Computed values

orthorhombic In3GaTe4 (space group Pmmm), uniaxially strained by -2.4% along [010] | PET-OMAD-S (machine-learned potential) | V/N 27.7 Å³/atom
trigonal Cd4SnSiO8 (space group P3m1) | LDA+U | computed lowest direct bandgap 0.631 eV
triclinic C28H30O2S2 (space group P-1), at 3 GPa | vdW-DF2 | hole eff. mass (directional harmonic avg.) 1.626 m0
triclinic C18H10F2N2O4 (space group P-1), at 2 GPa | HSE06+D3(BJ) | V/N 9.1 Å³/atom; vs measured: C18H10F2N2O4 (P-1) at ambient pressure: volume = 10.92 Å³/atom (293 K, diffraction)
PtP (space group R-3m) | r2SCAN-L | electronic density of states near the Fermi level (within about 0.2 eV) 0.525 states/eV per atom | average electron speed at the Fermi level 6.226 10⁵ m/s
La4Y2C3Se3 (space group C2/m) | HSE06 | V/N 23.1 Å³/atom
tetragonal YFe2Ge2 (space group I4/mmm), (001) biaxial strain, ε∥ = +2.25%, ε⊥ = 0 | PBEsol+DMFT | computed E_gap 0.00 eV; vs measured: unstrained YFe2Ge2 (ThCr2Si2 type, I4/mmm): band gap = 0 eV (a metal, no gap)
monoclinic ZrTi3Si3Ge (space group Pm), applied [100]–[010] shear of +5.4% | r²SCAN | electronic density of states near the Fermi level (within about 0.2 eV) 0.370 states/eV per atom | E_strain 11.76 meV/atom | shear stress τ 4.371 GPa
monoclinic Mn3SO8 (space group P2) | SevenNet-l3i5 (machine-learned potential) (remark: not the ground state) | V/N 9.9 Å³/atom
PtLi7 (space group Fm-3m), +3% biaxial strain in the (001) plane, other dimensions held | HSE06 (remark: doubtful: the k-mesh, or the interpolation on it, may be too coarse) | electronic density of states near the Fermi level (within about 0.2 eV) 0.263 states/eV per atom
cubic TaFe4Zn (space group F-43m) | MACE-MPA-0 (machine-learned potential) | bulk elastic modulus 185 GPa
GaAl2N2As (space group P3m1), +0.75% biaxial strain in the (10-10) plane | r²SCAN | V/N 14.0 Å³/atom
monoclinic MgGeN2 (space group Cm) | HSE06 (remark: doubtful) | hole eff. mass (directional harmonic avg.) 1.301 m0
cubic LuB12 (space group Fm-3m) | SevenNet-0 (machine-learned potential) | V/N 8.0 Å³/atom
C6Cl6 (space group P21/c) | rVV10 | V/N 18.2 Å³/atom
trigonal Cr6SnSi (space group P3) | HSE06 | computed E_gap 0.00 eV
cubic FeCo4Pt (space group F-43m) | LDA | magnetic moment 1.63 μ_B/atom
B-V2O5 (space group C2/c) | GW (G₀W₀@r2SCAN) | computed lowest direct bandgap 2.526 eV; vs measured: V2O5 (Pmmn): smallest direct gap = 2.3 eV (powder, diffuse reflectance)
trigonal TaNbRu4 (space group P-3m1) | PET-OMat-S (machine-learned potential) | bulk elastic modulus 257 GPa
AlSiO3 (space group P-31m) | PBEsol | conduction-band effective mass 1.06 m0
hexagonal Sc5Ge3 (space group P63/mcm), (0001) in-plane biaxial strain of +3% | LDA (remark: doubtful: the average over energy may be far from the value at the Fermi level itself, and can even change the other way) | electronic density of states near the Fermi level (within about 0.4 eV) 0.802 states/eV per atom
Ag4Zn2SiGeSe4Te4 (space group C2) | HSE06 | computed E_gap 1.37 eV
monoclinic Pt3PdSe8 (space group P2/m) | rev-vdW-DF2 | electronic density of states near the Fermi level (within about 0.4 eV) 0.218 states/eV per atom | ΔE relative to the R-3m configuration 0.903 meV/atom
cubic Lu4NO3 (space group Pm-3m), using the Sc4NO3 cell parameters | HSE06 | electronic density of states near the Fermi level (within about 0.2 eV) 0.179 states/eV per atom | Voigt–Reuss–Hill shear modulus 168.5 GPa | VRH-averaged elastic modulus E 435.5 GPa | single-crystal elastic constant C11 793.9 GPa | single-crystal elastic constant C12 127.5 GPa | single-crystal elastic constant C44 102.8 GPa